DFT results

- Mn2Th4Sb3N4 in I4/mmm: r2SCAN volume 21.9 A^3/atom
- Ba₆Co₅NbO₁₇ in P1: r²SCAN+U volume 13.8 A^3/atom
- Tl2Ag2ZrTe4 in C222: r²SCAN+rVV10 volume 32.2 A^3/atom
- NbF₄ in I4/mmm: r²SCAN+rVV10 volume 13.1 A^3/atom
- NaOH in P4mm: r²SCAN+D3 volume 10.3 A^3/atom; vs observed: NaOH (P21/m): volume 10.98 Å³/atom (diffraction)
- NaNi₂AlO₆ in P-31m: r²SCAN+rVV10 volume 11.3 A^3/atom
- Be3BN3 in P63/m: r2SCAN volume 8.1 A^3/atom
- CePt2Si2 in P4/nmm: r2SCAN volume 17.8 A^3/atom
- Lu₄Ru₄Ir₃As₆ in I4/mmm: PBE volume 16.9 A^3/atom
- SrPuF₆ in Fm-3m: r2SCAN volume 23.8 A^3/atom
- KMn₂P₂ in I4/mmm: r2SCAN volume 20.9 A^3/atom
- NiIr in I4₁/amd: PBE volume 12.7 A^3/atom
- HfSeS in R-3m: r2SCAN volume 25.6 A^3/atom
- K₄Sb₂Br₃Cl₉ in P-1: HSEsol volume 31.3 A^3/atom
- CuMn₂B₃O₁₂ in C2: PBE volume 15.0 A^3/atom
- Sr2AuSb in Fm-3m: PBE volume 31.0 A^3/atom
- Eu(OH)2·H2O in Pmc21: r2SCAN volume 9.2 A^3/atom
- Mn₂SiO₄ in I-42d: r2SCAN volume 12.2 A^3/atom; vs observed: Mn2SiO4 (Pnma): volume 11.62 Å³/atom (diffraction)
- Sc₄P₃ in R-3m: r²SCAN+rVV10 volume 20.1 A^3/atom
- CsAgPoTe in P4/nmm: r²SCAN+rVV10 volume 36.9 A^3/atom
- Ti2InB in P63/mmc: r2SCAN volume 16.2 A^3/atom
- Li₂BaPbO₄ in I-42m: r2SCAN volume 14.5 A^3/atom
- CaNi₂Ge₂ in I4/mmm: r²SCAN+rVV10 volume 16.2 A^3/atom
- CsSn₂Br₅ in I4/mcm: r²SCAN+rVV10 volume 33.8 A^3/atom; vs observed: volume 34.36 Å³/atom (diffraction)
- ZrIrSn in P-62m: r2SCAN volume 19.3 A^3/atom; vs observed: volume 18.88 Å³/atom (diffraction)
- Nd2SbO2 in I4/mmm: r2SCAN volume 21.9 A^3/atom
- Li₅BiI₄ in P2₁/m: r²SCAN+D4 volume 31.8 A^3/atom
- Sr2Pb(PO4)2 in R-3m: r²SCAN+rVV10 volume 12.8 A^3/atom
- Bi₂NiTiO₆ in Pc: r²SCAN+U volume 12.5 A^3/atom
- K₂PtF₆ in P-3m1: r²SCAN+rVV10 volume 14.2 A^3/atom; vs observed: volume 14.81 Å³/atom (diffraction)
- Ba₂NF in I4₁/amd: r2SCAN volume 23.2 A^3/atom
- CsGaSe₂ in I-4m2: HSEsol volume 28.5 A^3/atom